Calculated properties

Within PW91, isoferroplatinum (Pt3Fe) (remark: not the ground state) is found to have a C12 of 185.4 GPa, a C44 of 94.31 GPa, a max. atomic spin moment ms of 3.217 μ_B, a Poisson's ratio (Voigt–Reuss–Hill average) of 0.346, a longitudinal wave velocity of the polycrystalline aggregate of 4.281 km s⁻¹ and a transverse wave speed cT in a polycrystalline solid of 2.078 km s⁻¹. When it is measured, the ordered moment is 3.3 μB (Cu3Au type, for Fe, 0 K, saturation moment).
Within AM05, bcc Fe (Im-3m) is found to have a C12 of 165.7 GPa, a C44 of 124.1 GPa, a max. atomic spin moment ms of 2.134 μ_B, a Poisson's ratio (Voigt–Reuss–Hill average) of 0.298, a longitudinal wave velocity of the polycrystalline aggregate of 6.346 km s⁻¹ and a transverse wave speed cT in a polycrystalline solid of 3.403 km s⁻¹. When it is measured, the C12 is 141 GPa (α, bcc, single crystal, 298 K), the C44 is 116 GPa (α, 298 K), the ordered moment is 2.22 μB (bcc, for Fe, polarised neutron diffraction), the Poisson's ratio is 0.293 (293 K), the longitudinal speed of sound is 5.85 km/s (plate (bulk) velocity) and the transverse speed of sound is 3.2 km/s (isotropic average).
Within DFT (PBEsol), MnAg (Pm-3m) (on the lattice of CdAg) is found to have a C12 of 46.85 GPa, a C44 of 46.43 GPa, a max. atomic spin moment ms of 4.063 μ_B and a Poisson's ratio (Voigt–Reuss–Hill average) of 0.303.
Within DFT (PBE), nickel (Ni) (#225) is found to have a C12 of 158.0 GPa, a C44 of 129.4 GPa, a max. atomic spin moment ms of 0.657 μ_B, a Poisson's ratio (Voigt–Reuss–Hill average) of 0.295, a longitudinal wave velocity of the polycrystalline aggregate of 5.976 km s⁻¹ and a transverse wave speed cT in a polycrystalline solid of 3.222 km s⁻¹. When it is measured, the C12 is 150 GPa (fcc, single crystal, 300 K), the C44 is 124 GPa (cubic, single crystal, 298 K, adiabatic), the ordered moment is 0.6 μB (for Ni, reduced to saturation at 0 K), the Poisson's ratio is 0.31 (fcc), the longitudinal speed of sound is 5.83 km/s and the transverse speed of sound is 3000 m/s, or 3 km/s (298 K).
Within DFT (LDA), L12 VPt3 is found to have a C12 of 229.6 GPa, a C44 of 161.5 GPa, a max. atomic spin moment ms of 1.264 μ_B, a Poisson's ratio (Voigt–Reuss–Hill average) of 0.306, a longitudinal wave velocity of the polycrystalline aggregate of 5.015 km s⁻¹ and a transverse wave speed cT in a polycrystalline solid of 2.653 km s⁻¹. Measurements on VPt3 (phase not stated) find an ordered moment of 1 μB (for V, 1.7 K, atomically ordered).
Within DFT (r2SCAN), fcc cobalt is found to have a C12 of 170.7 GPa, a C44 of 165.2 GPa and a max. atomic spin moment ms of 1.971 μ_B. In the lab, Co (Fm-3m) shows a C12 of 160 GPa (298 K) and a C44 of 92 GPa (298 K). In the lab, Co (cubic close-packed (fcc), nanocrystalline, Fm-3m) shows an ordered moment of 1.8 μB (film, 21.6 nm, for Co, 300 K, SQUID magnetometry).
Within AM05, Ru2FeSn (#225) is found to have a C12 of 173.4 GPa, a C44 of 116.5 GPa, a max. atomic spin moment ms of 3.135 μ_B, a Poisson's ratio (Voigt–Reuss–Hill average) of 0.310, a longitudinal wave velocity of the polycrystalline aggregate of 5.720 km s⁻¹ and a transverse wave speed cT in a polycrystalline solid of 3.000 km s⁻¹. Measurements on Ru2FeSn (Fm-3m) find an ordered moment of 3.16 μB (for Fe, 15 K, neutron powder diffraction).
ZnMn (#221) was studied in DFT (PBEsol), where its C12 equals 129.8 GPa, its C44 equals 122.3 GPa, its max. atomic spin moment ms equals 2.787 μ_B, its directionally averaged bare plasma frequency equals 4.053 eV, its orientationally averaged ρλ figure of merit equals 14.46 10⁻¹⁶ Ω m² and its Poisson's ratio (Voigt–Reuss–Hill average) equals 0.346. When Mn0.50Zn0.50 (alloy, β1, CsCl type, Pm-3m) is measured, the ordered moment is 3.4 μB (for Mn, canted, total Mn moment, neutron diffraction).